| formula | symmetry | system | functional | IP [eV] | experimental value |
|---|---|---|---|---|---|
| WSSe | P-3m1 | sheet, 2 layers | HSE06@PBE | 4.75 | - |
| Ta2O5 | Pmmn | (100) surface, 3.8 Å film | PBE | 6.67 | - |
| zinc(II) oxide(110) surface | F-43m | 4.9 Å film | PBE0@PBE | 7.83 | ZnO (P63mc): ionisation energy = 7.47 eV (valence band maximum relative to vacuum) |
| ZrS2 | P21/c | (010) surface, 6.3 Å film | PBE0@PBE | 5.20 | ZrS2 (P-3m1): ionisation energy = 6.9 eV (single crystal, (001) face, photoemission threshold) |
| SiGe(100) surface | Pnma | 16.3 Å film, hydrogen-capped | HSE06 | 4.70 | - |
| Ga2AlAs3 | Imm2 | (010) surface, 6.1 Å film | HSE06@PBE | 5.62 | - |
| m-lithium metazirconate(010) surface | - | 13.6 Å film | PBEsol | 5.33 | - |
| rutile (titania) | - | (001) surface plane, 7.4 Å film | HSEsol | 6.72 | ionisation energy = 7.36 eV (single crystal, (001) face, photoelectron spectroscopy) |